According to WC, Tl3TeBr (space group C2/m) (-3% biaxial strain in the (100) plane) has a volume of 34.4 Å³ per atom.
At the DFT (PBEsol) level, AgIn₂Zn (space group Amm2, #38) shows a volume of 20.3 Å³ per atom.
According to DFT (PBEsol), Se₅Sn₄ (space group I4/m, #87) has a volume of 26.7 Å³ per atom.
At the r2SCAN meta-GGA level, Eu₃MgSe₂Te₂ (space group R3m, #160) shows a volume of 29.5 Å³ per atom.
At the r2SCAN+rVV10 level, MoPd₆Zn (space group P4/mmm, #123) shows a volume of 14.5 Å³ per atom.
According to DFT (PBEsol), SSe₂Zn₃ (space group P3m1, #156) has a volume of 21.3 Å³ per atom.
In the lab, Sn (Fd-3m) shows a volume of 34.19 Å³/atom (diffraction). At the DFT (PBEsol) level, alpha-Sn (space group Fd3̄m, #227) shows a volume of 35.0 Å³ per atom.
In the lab, BaCu2GeS4 (P31) shows a volume of 21.65 Å³/atom (diffraction). According to r2SCAN meta-GGA, BaCu2GeS4 (space group P3121) has a volume of 21.6 Å³ per atom.
At the r2SCAN meta-GGA level, Cl₆Cs₂KRh (space group Fm3̄m, #225) shows a volume of 30.2 Å³ per atom.
At the HSE06 hybrid DFT level, Ti6Al2N (space group P-3m1) shows a volume of 14.9 Å³ per atom.
According to r2SCAN+SOC, GaLa₃Zn₂ (space group P4/mmm, #123) (ε_biax = -1.5% in the (100) plane) has a volume of 26.3 Å³ per atom.
At the WC level, La2YScO6 (space group R3) shows a volume of 14.9 Å³ per atom.
According to r2SCAN meta-GGA, NaOSY (space group R3̄m, #166) has a volume of 18.0 Å³ per atom.
According to r2SCAN meta-GGA, Au2ZnSnS3Se (space group P1) has a volume of 23.9 Å³ per atom.
According to HSE06 hybrid DFT, AsNO (space group I2₁2₁2₁, #24) has a volume of 15.2 Å³ per atom.
At the HISS+SOC level, Zr3ZnN (space group Pm-3m) shows a volume of 17.2 Å³ per atom.
According to r2SCAN meta-GGA, CaInMg (space group P4/nmm, #129) (at 1 gigapascals) has a volume of 27.2 Å³ per atom.
According to HSE06 hybrid DFT, Hf2Ru (space group P-3m1) has a volume of 18.4 Å³ per atom.
According to r2SCAN meta-GGA, Sc2Ni4BCSi2 (space group Amm2) has a volume of 11.6 Å³ per atom.
According to r2SCAN+D3(BJ)-ATM, AlLuO₇Si₂ (space group C2, #5) has a volume of 10.7 Å³ per atom.
According to PBEsol+D3(BJ), hexagonal close-packed Ar (at 8 gigapascals) has a volume of 22.0 Å³ per atom.
At the DFT (PBEsol) level, BiIn₄P₃ (space group P4̄3m, #215) shows a volume of 28.2 Å³ per atom.
At the DFT (PBEsol) level, H₆NaOsSc (space group F4̄3m, #216) (at 8 gigapascals) shows a volume of 7.7 Å³ per atom.
At the r2SCAN+D3(BJ) level, H₄KMgRb (space group I4mm, #107) (at 15 gigapascals) shows a volume of 11.6 Å³ per atom.